Simulation summary

[SCAN] YNbO4 (space group P2/c) (remark: doubtful: it includes the strain energy of another functional's geometry): ΔEf = -3.44 eV/atom
[GGA-PBEsol] In4GaB3Al2Sb10 (space group C2): ΔEf = 0.18 eV/atom
[PBE+D4] MgCd2Zn3O6 (space group Cm) (remark: doubtful: it includes the strain energy of another functional's geometry): ΔEf = -1.53 eV/atom
[SevenNet-0+D3(BJ) (machine-learned potential)] YTaO4 (space group P21/c): ΔEf = -3.28 eV/atom [measured: YTaO4 (M' monoclinic, P2/c): formation enthalpy -2067 kJ/mol, or -3.571 eV/atom (powder, 298 K, oxide melt solution calorimetry with literature oxide enthalpies)]
[GGA-PBE] La3YN4 (space group Pm-3m): ΔEf = -1.37 eV/atom
[r²SCAN] Sn4Se3S (space group Pm-3m) (remark: doubtful: it includes the strain energy of another functional's geometry): ΔEf = -0.38 eV/atom
[PBE+D3(BJ)] NbSe2 (space group P63/mmc): ΔEf = -0.85 eV/atom
[PET-OMat-S (machine-learned potential)] Zn4CdS3Se2 (space group Cm): ΔEf = -0.73 eV/atom
[GGA-PBEsol] CoCu3Al2 (space group R-3m): ΔEf = 0.21 eV/atom
[revPBE] Hf3WAl2C2 (space group P3m1) (remark: doubtful: it includes the strain energy of another functional's geometry): ΔEf = -0.55 eV/atom
[SevenNet-l3i5 (machine-learned potential)] Al3InN4 (space group Cmmm): ΔEf = -0.70 eV/atom
[GGA-PBEsol] Rb2MnHgF6 (space group Fm-3m): ΔEf = -2.34 eV/atom
[MACE-MPA-0 (machine-learned potential)] Al3GaAs4 (space group Cm): ΔEf = -0.45 eV/atom
[optB86b-vdW] La3Y (space group P63/mmc) (remark: doubtful: it includes the strain energy of another functional's geometry): ΔEf = 0.04 eV/atom
[SevenNet-l3i5 (machine-learned potential)] AgCuAl2O4 (space group P-6m2): ΔEf = -2.02 eV/atom
[DFT-LDA] Li4C2P3N (space group Amm2) (remark: doubtful: it includes the strain energy of another functional's geometry): ΔEf = -0.11 eV/atom
[DFT-LDA] SrCaMg2O8 (space group P-1) (remark: doubtful: it includes the strain energy of another functional's geometry): ΔEf = -2.10 eV/atom
[DFT-LDA] Hf3VO8 (space group C222) (remark: doubtful: it includes the strain energy of another functional's geometry): ΔEf = -3.47 eV/atom
[PET-OMAD-S (machine-learned potential)] Zn2SnSiN4 (space group Pc): ΔEf = -0.46 eV/atom
[GGA-PBE] MgCd5O6 (space group P3m1): ΔEf = -1.25 eV/atom
[r²SCAN] GeSi4C4Sn (space group R3m): ΔEf = 0.25 eV/atom
[r²SCAN] InP: ΔEf = -0.38 eV/atom [measured: formation enthalpy -88.7 kJ/mol, or -0.46 eV/atom (298 K)]
[PET-OMAD-S+D3(BJ) (machine-learned potential)] kesterite-type Cu2ZnSnSe4: ΔEf = -0.30 eV/atom [measured: formation enthalpy -392 kJ/mol (calorimetry of direct synthesis from the elements)]
[GGA-PBEsol] TaMoS2Se2 (space group Pm) (remark: doubtful: it includes the strain energy of another functional's geometry): ΔEf = -0.92 eV/atom